Simulation summary

Crystal & Symmetry & System & Theory & Remark & Result & experiment \\
\hline
rhombohedral ScTiBiAlO$_{6}$ & R3 & -0.8% biaxial strain in the (0001) plane & PBEsol & doubtful: the cells may differ in a second way, such as a distortion that only some of them made, so their differences needn't come from the stated change & magnetization M 0.07 μB per atom & - \\
orthorhombic Cd$_{2}$HgSTe$_{2}$ & Imm2 & -0.8% uniaxial strain along [001] & r2SCAN & - & lattice parameter along the a axis 4.524 Å; cell parameter along the b axis 4.526 Å; lattice parameter c 18.68 Å; calculated density 6.189 g cm⁻³; mean NN distance 2.712 Å; shortest Te nearest-neighbour distance 2.812 Å & - \\
trigonal ZrPtSSe$_{3}$ & P3m1 & - & PET-OMAD-S (machine-learned potential) & doubtful: it includes the strain energy of another functional's geometry & ΔE$_{f}$ -0.94 eV per atom & - \\
rhombohedral Bi & R$\bar{3}$m & - & AM05 & doubtful: the k-mesh, or the interpolation on it, may be too coarse & DOS near E$_{F}$ (about ±0.4 eV) 0.210 states/eV per atom & - \\
Co4Al3Fe & P4/mmm & +3% biaxial strain in the (100) plane & EAM (force field) & - & volume 12.9 Å³ per atom & - \\
Ba3SnTi2O9 & Amm2 & - & rigid-ion Morse (force field) & doubtful & bulk elastic modulus 159 GPa & - \\
tetragonal GaAlN$_{2}$ & P4/mmm & +1.6% biaxial strain in the (001) plane & SevenNet-0 (machine-learned potential) & - & ΔE vs. the undeformed cell 3.603 meV/atom; average in-plane stress (tensile positive) 4.117 GPa & - \\
monoclinic GaAl$_{2}$N$_{3}$ & Cm & Cm order with 50% unlike pairs & HSE06@PBE & - & computed energy band gap 4.71 eV & GaAl2N3 (alloy, P63mc): band gap 4.87 eV (film, optical transmittance and reflectance) \\
hexagonal Cd$_{4}$HgSe$_{5}$ & P6$_{3}$mc & - & r2SCAN & - & m$_{h}$* (harmonic average over directions) 0.278 m_e; energy relative to the P3m1 ordering with 20% unlike pairs 0.075 meV/atom & - \\
tetragonal Pb$_{3}$ZrTi$_{2}$O$_{9}$ & P4mm & - & PBEsol & - & lattice parameter along the a axis 3.953 Å; lattice parameter c 12.60 Å; calculated density 8.036 g cm⁻³; mean NN distance 2.044 Å; shortest Zr nearest-neighbour distance 1.972 Å; maximum distance from Zr to its first-shell neighbors 2.042 Å & - \\
LaIn3B4O12 & R32 & - & PBE & - & electron effective mass m* 0.55 m_e & - \\
orthorhombic AuInClBr & Amm2 & - & rev-vdW-DF2 & doubtful & DOS near E$_{F}$ (about ±0.2 eV) 0.101 states/eV per atom & - \\